Ge5Si (space group P-3m1) was studied in HSE06@PBE, where its calculated E_gap equals 0.85 eV.
Ni₅Mn₂ (space group Immm) was studied in MACE-MPA-0 (machine-learned potential), where its frequency of the lowest Γ-point optical mode (negative values denote imaginary frequencies) equals 86.07 cm^-1.
Within CHGNet 0.3.0+D3(BJ) (machine-learned potential), Si3GeN4SeO (space group P1) is found to have an average volume per atom of 13.2 A^3/atom.
Within SevenNet-0 (machine-learned potential), HfN (space group P6₃/mmc) is found to have a Debye temperature from elastic constants of 414.1 K. Measurements on HfN (Fm-3m) find a Debye temperature of 421 K (calorimetric).
Within LDA, Mo₂SSe₂Te (space group P3m1) (+1.5% biaxial strain in the (0001) plane, other dimensions held) is found to have a hole effective mass mh* harmonically averaged over directions of 0.894 mₑ.
Within PBE+D2, B2 AlNi (space group Pm3̄m) (at 4 GPa) is found to have an average volume per atom of 11.5 A^3/atom. Experiment gives AlNi (Pm-3m) at ambient pressure a volume of 11.96 Å³/atom (diffraction).
Within PBEsol, a 2D form of MnPTe₃ is found to have a DOS near EF (about ±0.2 eV) of 0.729 states/eV per atom, a spin polarization near the Fermi level of -43.95 % and a largest on-site spin moment of 1.703 μB.
Within GW (G0W0@PBEsol), SiC (space group P3m1) (+2.4% biaxial strain in the (10-10) plane, other dimensions held) is found to have a calculated E_gap of 2.35 eV. Experiment gives unstrained SiC (α, P63mc) a band gap of 3.03 eV (0 K, indirect).
Within GW (G0W0@PBE), AlGa₃As₄ (space group P3m1) (+3.6% uniaxial strain along [0001], other dimensions held) is found to have a calculated minimum vertical band gap of 1.050 eV. When Ga0.75Al0.25As (alloy, F-43m) is measured, the band gap is 1.81 eV (film, 300 K, direct, reflectivity).
RhCo2Ni (space group Pmm2) was studied in PBE, where its DOS near EF (about ±0.2 eV) equals 1.027 states/eV per atom, its average Fermi velocity equals 2.736 10⁵ m/s, its spin polarization near the Fermi level equals -43.48 %, its largest on-site spin moment equals 1.841 μB, its direction-averaged Drude plasma frequency equals 5.148 eV and its ρ0λ averaged over transport directions equals 7.589 10⁻¹⁶ Ω m².
InSc₃N₄ (space group P4̄3m) was studied in PBEsol0, where its calculated E_gap equals 3.88 eV.
ZnCdO₂ (space group R3m) (+1% uniaxial strain along [0001]) was studied in PBE, where its total energy per atom referenced to zero strain equals 0.584 meV per atom and its uniaxial stress (tension positive) equals 1.364 GPa.
Within PBE, alpha-AlTi₃C₂ (-1.5% uniaxial strain along [0001]) is found to have an average volume per atom of 12.6 A^3/atom.
Within PET-OMat-S (machine-learned potential), TaMo2N3 (space group P-6m2) (-1% uniaxial strain along [0001]) is found to have an average volume per atom of 10.3 A^3/atom.
Within vdW-DF-cx, FeNiP2S6 (space group C2) is found to have a DOS near EF (about ±0.2 eV) of 0.521 states/eV per atom, a spin polarization near the Fermi level of -82.06 % and a largest on-site spin moment of 3.094 μB.
Within PBEsol, VAsH (space group Cmmm) (remark: not the ground state) is found to have a heat of formation of -0.13 eV/atom.